Calculated properties

| formula | symmetry | case | functional | remark | result | experimental value |
|---|---|---|---|---|---|---|
| Na2PdO3 | C2/m | neutral Pd vacancy, 36-atom cell | DFT-r2SCAN | - | mean outward NN displacement Δr around the defect 0.264 angstrom; maximum host-atom displacement 0.318 angstrom | - |
| Ta4AuC2As | P-6m2 | (11-20) surface, 4.8 Å film | DFT-HSE06 | doubtful: it includes the strain energy of another functional's geometry | E_surf 2.5 J/m2 | - |
| U2N3 | P-3m1 | (0001) surface, 5.7 Å film | DFT-HSE06 | - | net spin moment 0.6 μB per atom | - |
| delafossite CuGaO2 | R-3m | Ru substituting for Ga, 25% Ru | evGW@r²SCAN | - | theoretical widest gap in the density of states around EF 1.476 eV; theoretical energy gap between occupied and unoccupied states 1.476 eV | undoped CuGaO2 (R-3m): band gap 2.55 eV (powder, optical absorption) |
| Na2MnSnSe4 | I-4 | Al substituting for Mn, 1 in 4 | DD-RSH-CAM | doubtful: the k-mesh, or the interpolation on it, may be too coarse | theoretical widest gap in the density of states around EF 1.959 eV | - |
| AlAsIn₂N₂ | #44 | - | DFT-r2SCAN | - | lattice parameter along the a axis 3.687 angstrom; b 10.59 angstrom; cell length c 5.292 angstrom | - |
| CdGeNa₂O₄ | #82 | - | MACE-MPA-0 (machine-learned potential) | - | C44 38.57 GPa; ν_VRH 0.344; longitudinal sound velocity vl (polycrystalline) 4.778 km/s; polycrystalline transverse sound velocity 2.327 km/s; Debye temperature derived from elastic moduli 314.4 K | - |
| HfS₈Ti₂Zr | #12 | - | r²SCAN+D3(BJ) | - | theoretical E_gap 0.6 eV | - |
| ZrNbMo | Imma | W substituting for Mo, 25% W | TM | - | density of states N(E) averaged over approximately EF ± 0.4 eV 1.092 states/eV per atom | - |
| OsSi₃Th | #107 | neutral Si vacancy defect (Vac(Si)) (5-fold site), 25-atom cell | DFT-HSE06 | - | density of states N(E) averaged over approximately EF ± 0.4 eV 0.224 states/eV per atom | - |
| TbCo2B2 | I4/mmm | - | HISS | not the ground state | density of states N(E) averaged over approximately EF ± 0.2 eV 0.209 states/eV per atom; spin polarization near the Fermi level 7.02 %; largest local spin magnetic moment μ_spin 6.036 μ_B | - |
| AlCdCl₄ | #2 | - | PET-MAD-S 1.6+D3(BJ) (machine-learned potential) | - | mean atomic volume 27 Å3/atom | - |
| Cl₂SiSr₃ | #71 | (010) surface, 13.2 Å film | DFT-HSE06 | - | theoretical min. direct gap 0.675 eV | - |
| ReB2-type WB2 | P63/mmc | (10-10) surface, 5.0 Å film | PET-MAD-S 1.6 (machine-learned potential) | doubtful | E_surf 3.0 J/m2 | - |
| RaCd2As2 | P-3m1 | (11-20) surface, 6.8 Å film | DFT-r2SCAN | - | valence band maximum below the vacuum level 3.8 eV | - |
| CoRuSi₃V | #160 | Cu replacing Ru (Cu(Ru)), 1 in 4 | DFT-HSE06 | - | substitutional energy 1.3 eV | - |
| CFeHfRu₂ | #10 | Nb replacing Hf (Nb(Hf)), 1 in 6 | DFT-HSE06 | - | substitutional energy 1.5 eV | - |
| Sm-type Li | - | (0001) surface, 22.3 Å film | BLYP | doubtful: it includes the strain energy of another functional's geometry | E_surf 0.4 J/m2 | - |
| Ni₃Ta₂Zn | #194 | (101̄0) surface, 8.4 Å film | DFT-PBEsol | - | E_surf 2.9 J/m2 | - |
| Cu3ZnAl2 | Imma | (001) surface, 12.5 Å film | DFT-HSE06 | - | theoretical E_gap 0.0 eV | - |
| AlSi₂Ta₅ | #69 | - | HISS | - | density of states N(E) averaged over approximately EF ± 0.4 eV 0.188 states/eV per atom | - |
| HgSe | - | neutral Se vacancy defect (Vac(Se)) in a sheet, 32-atom cell | DFT-PBEsol | doubtful | valence band maximum below the vacuum level 5.2 eV | - |
| Al₂Sc | #65 | neutral Al vacancy defect (Vac(Al)), 72-atom cell, Al-rich | DFT-r2SCAN | doubtful | defect formation enthalpy ΔHf 1.6 eV | - |
| Cu₂InSn | #59 | (001) surface, 21.3 Å film | DFT-HSE06 | - | density of states N(E) averaged over approximately EF ± 0.2 eV 0.305 states/eV per atom | - |
| Se₈Ti₃Zr | #166 | 2D sheet, 1 layer | HSE06+D3(BJ) | doubtful: it includes the strain energy of another functional's geometry | ΔEf -1.2 eV/atom | - |
| BaCrS₂ | #129 | Cs replacing Ba (Cs(Ba)), 1 in 8 | PBEsol+DMFT | - | largest local d moment surviving at long times in the paramagnet 3.782 μ_B; highest instantaneous on-site magnetic moment of the d electrons 3.904 μ_B | - |
| InSn | #141 | (110) surface, 8.6 Å film | rVV10 | doubtful | density of states N(E) averaged over approximately EF ± 0.2 eV 0.516 states/eV per atom | - |
| AsBaNb | #129 | neutral As vacancy defect (Vac(As)), 48-atom cell, from the pure elements | DFT-r2SCAN | - | defect formation enthalpy ΔHf 4.7 eV | - |
| CaPb₂SrTe₄ | #10 | Sn replacing Pb (Sn(Pb)) (site 1 of 2), 1 in 8 | optPBE-vdW | doubtful: it includes the strain energy of another functional's geometry | substitutional energy 0.4 eV | - |
| AlB2-type HfB2 | P6/mmm | (10-11) surface, 19.2 Å film | DFT-r2SCAN | - | E_surf 3.1 J/m2 | - |
| AlGeO₅Y | #55 | In replacing Al (In(Al)), 1 in 4 | DFT (LDA) | doubtful: it includes the strain energy of another functional's geometry | substitutional energy 5.6 eV | - |
| Heusler AlCo₂Ta | - | Pd replacing Ta (Pd(Ta)), 1 in 8 | PBEsol+DMFT | - | largest local d moment surviving at long times in the paramagnet 0.434 μ_B; highest instantaneous on-site magnetic moment of the d electrons 1.443 μ_B | - |